DFT results

Cd2 Mg3 Te6 Zn1 (P-4m2), uniaxial strain ∥ [001]: +1% by DFT (r2SCAN) → mean atomic volume 33.4 Å^3/atom
Se4 Sn3 Te2 Zn3 (P3m1) by DFT-LDA → mean atomic volume 30.0 Å^3/atom
Ti4O5 (I4/m) by MS-B86bl → mean atomic volume 10.2 Å^3/atom
Cd1 Mg2 S2 Se1 (R3m) by r²SCAN-L → mean atomic volume 24.5 Å^3/atom
NbLi7 (Fm-3m) by HISS → mean atomic volume 19.6 Å^3/atom
Nb2 Pt2 S7 Te1 (Pm) by rVV10 → mean atomic volume 22.0 Å^3/atom
Br1 Co1 La1 Nb2 O7 (P4/mmm), (001) biaxial strain, ε = -0.75% by PET-OMat-S (machine-learned potential) → mean atomic volume 15.4 Å^3/atom
Co5 Ir1 Ti6 (Immm) by DFT (r2SCAN) → mean atomic volume 13.7 Å^3/atom
Ba1 Fe2 La1 O6 (P4/mmm) by DFT (r2SCAN) → mean atomic volume 12.0 Å^3/atom
gamma-manganous sulfide, external pressure of 1 GPa by PET-OMat-S (machine-learned potential) (remark: not the ground state) → mean atomic volume 22.3 Å^3/atom [lab value: MnS (F-43m) at ambient pressure: volume 21.95 Å³/atom (diffraction)]
N1 O1 V4 (I4_1md) by DFT (PBEsol) → mean atomic volume 10.4 Å^3/atom
Cu1 Zn7 (R-3m) by DFT (PBEsol) → mean atomic volume 13.6 Å^3/atom
Ca1 Ge1 Mg1 (P-62m), uniaxial strain ∥ [0001]: +0.8% by PET-OMat-S (machine-learned potential) → mean atomic volume 23.5 Å^3/atom
In3 Pt1 (I4/mmm) by OFR2 → mean atomic volume 20.5 Å^3/atom
La4Bi3Te (Fmmm) by PET-OMAD-S (machine-learned potential) → mean atomic volume 35.2 Å^3/atom
C1 Cl1 N1 (I4mm), external pressure of 6 GPa by DFT-LDA → mean atomic volume 15.7 Å^3/atom [lab value: C1 Cl1 N1 (Pmmn) at ambient pressure: volume 21.63 Å³/atom (diffraction)]
orthorhombic divanadium pentoxide (Pmmn) by hybrid DFT (HSE06) (remark: doubtful: it relaxed to a cell whose proportions differ from the given one's by over 8%) → mean atomic volume 13.5 Å^3/atom [lab value: volume 12.80 Å³/atom (292 K, diffraction)]
Ga3Al2N4P (R3m), at 6 GPa by DFT (r2SCAN) → mean atomic volume 12.1 Å^3/atom
As1 B4 N1 P2 (P3m1), external pressure of 2.5 GPa by DFT (PBEsol) → mean atomic volume 10.5 Å^3/atom
Al5 As3 B3 Sb5 (R3m) by DFT (PBEsol) → mean atomic volume 22.7 Å^3/atom
As1 Ga4 P2 Sb1 (P3m1) by DFT (PBEsol) → mean atomic volume 22.7 Å^3/atom
Ti5WMn4 (P4/mmm), at 16 GPa by hybrid DFT (HSE06) → mean atomic volume 12.6 Å^3/atom
Hf2 Ni1 W3 (C2), external pressure of 8 GPa by DFT (PBEsol) → mean atomic volume 16.0 Å^3/atom
Ag1 Cu8 (C2/m) by MACE-MPA-0 (machine-learned potential) → mean atomic volume 12.7 Å^3/atom